{"compound": "ScAsO4", "space_group": "Cmcm, no. 63", "method": "HSE", "theoretical smallest direct gap [eV]": 6.06}
{"compound": "FeCoRuGe", "space_group": "P4/nmm, no. 129", "method": "r²SCAN", "ρ_calc [g/cm³]": 9.61, "ΔE vs. competing phases [meV/atom]": 28, "E_coh [eV atom⁻¹]": 5.11, "D(EF) [per eV per atom]": 0.19}
{"compound": "Rb2GeBr6", "space_group": "Fm-3m, no. 225", "method": "r²SCAN", "r2SCAN electronic dielectric constant": 3.59}
{"compound": "Mn3CrO8", "space_group": "P1", "method": "r2SCAN+U", "ρ_calc [g/cm³]": 4.19, "ΔE vs. competing phases [meV/atom]": 34}
{"compound": "Ta2Os", "space_group": "P-3m1, no. 164", "method": "GGA-PBE", "net magnetization [μ_B/atom]": 0.0}
{"compound": "LuZrF6", "space_group": "Fm-3m", "method": "r²SCAN", "theoretical smallest direct gap [eV]": 0.62}
{"compound": "Au4OF2", "space_group": "I-42d, no. 122", "method": "r2SCAN+rVV10", "net magnetization [μ_B/atom]": 0.0}
{"compound": "K2P3", "space_group": "Fddd, no. 70", "method": "r2SCAN+rVV10", "net magnetization [μ_B/atom]": 0.0}
{"compound": "CsCaMoF5", "space_group": "Pmmm, no. 47", "method": "r2SCAN+U", "largest local moment [μ_B]": 2.12, "net magnetization [T]": 0.00, "ferromagnetic stabilization energy relative to the lowest competing magnetic order [meV per magnetic atom]": -31}
{"compound": "LiCeMg", "space_group": "P6_3/mmc, no. 194", "method": "GGA-PBE", "ρ_calc [g/cm³]": 3.84, "ΔE vs. competing phases [meV/atom]": 113, "E_coh [eV atom⁻¹]": 2.42, "D(EF) [per eV per atom]": 2.16}
{"compound": "Ni6Si2B", "space_group": "P-62m, no. 189", "method": "GGA-PBEsol", "V/N [A^3/atom]": 10, "expt.": "volume 10.38 Å³/atom (diffraction)"}
{"compound": "TiReP", "space_group": "Pnma, no. 62", "system": "spin polarisation off", "method": "r²SCAN", "modulus of rigidity (G) [GPa]": 107, "modulus of elasticity in tension [GPa]": 280}
{"compound": "NaAlS2", "space_group": "I-42d, no. 122", "method": "HSE", "theoretical band gap [eV]": 4.8}
{"compound": "MoBr3", "space_group": "P63/mcm", "method": "r2SCAN+rVV10", "V/N [A^3/atom]": 29, "expt.": "MoBr3 (Pmmn): volume 28.70 Å³/atom (298 K, diffraction)"}
{"compound": "LaF3", "space_group": "R-3c", "method": "HSE", "theoretical band gap [eV]": 8.8, "expt.": "LaF3 (P-3c1): band gap 9.7 eV"}
{"compound": "Al2VO4", "space_group": "Imma, no. 74", "method": "r2SCAN+U", "net magnetization [μ_B/atom]": 0.0}
{"compound": "Ba2MgTeO6", "space_group": "Fm-3m", "method": "HSEsol", "theoretical smallest direct gap [eV]": 4.29, "ρ_calc [g/cm³]": 6.66, "ΔE vs. competing phases [meV/atom]": -93}
{"compound": "V6GaSi", "space_group": "Pm-3, no. 200", "method": "GGA-PBE", "formation enthalpy [eV atom⁻¹]": -0.3}
{"compound": "Si", "space_group": "C2/m, no. 12", "method": "r²SCAN", "ρ_calc [g/cm³]": 2.17, "ΔE vs. competing phases [meV/atom]": 99, "expt.": "Si (diamond, Fd-3m): density 2328 kg/m³ (298 K)"}
{"compound": "Li3AlS3", "space_group": "C2, no. 5", "system": "wavelength: 2090", "method": "at 2090 nm, r2SCAN carried to HSE06's gap by Miller's rule", "maximum phase-matched effective nonlinear coefficient at 2090 nm [pm/V]": 0.36, "squared phase-matched non-linear coefficient over refractive index cubed at 2090 nm [pm²/V²]": 0.02, "powder d_eff (λ = 2090 nm) [pm/V]": 0.29, "maximum SHG coefficient d for parallel pump and harmonic polarizations at 2090 nm [pm/V]": 0.47}
{"compound": "K2NiF5", "space_group": "P4/mmm, no. 123", "method": "r2SCAN+U", "net magnetization [μ_B/atom]": 0.0}
{"compound": "AgPbI3", "space_group": "R-3, no. 148", "method": "r2SCAN+rVV10", "net magnetization [μ_B/atom]": 0.0}
{"compound": "AlGeSe", "space_group": "P6_3mc, no. 186", "method": "r2SCAN+rVV10", "remark": "the crystal is unstable", "decomposition energy for Se(s) loss [eV per Se atom]": 1.72}
{"compound": "MnRhAs", "space_group": "P4/nmm, no. 129", "method": "r²SCAN", "net magnetization [μ_B/atom]": 1.2}